{"formula": "ordered Sn0.25Si0.75(100) slab", "sg": "Pmn21", "case": "H-passivated thin film, t = 4.0 Å", "xc": "r2SCAN meta-GGA", "electron affinity [eV]": 2.95}
{"formula": "AuCuBi(100) slab", "sg": "P4/nmm", "case": "4.2-Å-thick slab", "xc": "DFT (PBE)", "remark": "doubtful: it includes the strain energy of another functional's geometry", "surface energy γ [J m-2]": 0.60}
{"formula": "MnP-type NiSi", "sg": "Pnma", "case": "Ge substituting for Si, 25% Ge", "xc": "DFT (PBEsol)", "N(E) within ~0.4 eV of EF [states/eV per atom]": 0.281}
{"formula": "rock-salt ZrN", "case": "neutral Zr vacancy defect, 32-site supercell", "xc": "DFT (PBEsol)", "N(E) within ~0.4 eV of EF [states/eV per atom]": 0.319}
{"formula": "ordered Hf0.25Zr0.75O2", "sg": "P-4m2", "case": "Nb substitutional on Zr (site 2 of 2), 1 out of 12", "xc": "MACE-MPA-0 (machine-learned potential)", "substitutional energy [eV]": 2.05}
{"formula": "HfSn2Se6", "sg": "C2/m", "case": "sheet, 1 layer", "xc": "PBE+D3(BJ)", "energy of cleavage [J m-2]": 0.36}
{"formula": "TiO2(B)", "sg": "C2/m", "case": "(100) surface, 5.9 Å film", "xc": "rev-vdW-DF2", "electron affinity [eV]": 4.86, "experimental value": "TiO2 (rutile, P42/mnm): electron affinity = 4 eV"}
{"formula": "Hf5C2N3", "sg": "C2/m", "xc": "DFT (PBEsol)", "N(E) within ~0.4 eV of EF [states/eV per atom]": 0.222}
{"formula": "Pt4O4SeS3", "sg": "P3m1", "xc": "vdW-DF-cx", "formation enthalpy [eV atom⁻¹]": -0.51}
{"formula": "HfZr2N3(001) slab", "sg": "I4/mmm", "case": "6.9-Å-thick slab", "xc": "rev-vdW-DF2", "N(E) within ~0.2 eV of EF [states/eV per atom]": 0.372}
{"formula": "In2Al5As7", "sg": "I-4m2", "case": "neutral Al antisite on the As site (site 4 of 4), 28-atom host supercell, chemical potentials taken from the elemental phases", "xc": "DFT (PBEsol)", "ΔEf [eV]": 3.53}
{"formula": "L12 MnPt3", "xc": "DFT (PBEsol)", "formation enthalpy [eV atom⁻¹]": -0.31}
{"formula": "LiAg3(0001) slab", "sg": "P63/mmc", "case": "11.7-Å-thick slab", "xc": "DFT (PBEsol)", "surface energy γ [J m-2]": 0.93}
{"formula": "VMoN2(11-20) slab", "sg": "P-6m2", "case": "5.7-Å-thick slab", "xc": "DFT (PBEsol)", "E_vac − EF [eV]": 4.25}
{"formula": "HfSnO4", "sg": "Cmmm", "case": "(010) surface, 6.9 Å film", "xc": "DFT (PBE)", "surface energy γ [J m-2]": 0.88}
{"formula": "Y3Pd4", "sg": "R-3", "xc": "r2SCAN meta-GGA", "N(E) within ~0.4 eV of EF [states/eV per atom]": 0.483}
{"formula": "HgS", "sg": "P63mc", "xc": "HSE06 hybrid DFT", "calculated band gap [eV]": 0.38, "experimental value": "HgS (P3221): band gap = 2.0 eV"}
{"formula": "alpha-quartz GeO2(0001) slab", "case": "5.8-Å-thick slab", "xc": "PBE+D3(BJ)", "VBM depth below vacuum [eV]": 8.12}
{"formula": "Pt2Al3(10-10) slab", "sg": "P-3m1", "case": "7.3-Å-thick slab", "xc": "DFT (PBEsol)", "surface energy γ [J m-2]": 2.07}
{"formula": "tetragonal Fe2B(101) slab", "case": "6.4-Å-thick slab", "xc": "DFT-LDA", "E_vac − EF [eV]": 4.29, "experimental value": "Fe2B (I4/mcm): work function = 3.3 eV"}
{"formula": "H5AsP2O10", "sg": "P-1", "xc": "r2SCAN+D3(BJ)", "P–neighbour distance averaged over the 4 closest atoms [Å]": 1.536}
{"formula": "alpha-CsCl", "sg": "Pm-3m", "xc": "revTPSS", "calculated widest gap in the density of states around EF [eV]": 5.487, "calculated energy separation between the highest filled and lowest empty states [eV]": 5.487, "experimental value": "band gap = 8.3 eV"}
{"formula": "Ba2ZrPbO6", "sg": "Fm-3m", "case": "Sr substituting for Ba, 1 in 8", "xc": "r2SCAN meta-GGA", "remark": "doubtful: it includes the strain energy of another functional's geometry", "substitutional energy [eV]": 0.28}
{"formula": "B11 TiCu(100) slab", "case": "4.7-Å-thick slab", "xc": "DFT (PBEsol)", "E_vac − EF [eV]": 3.74}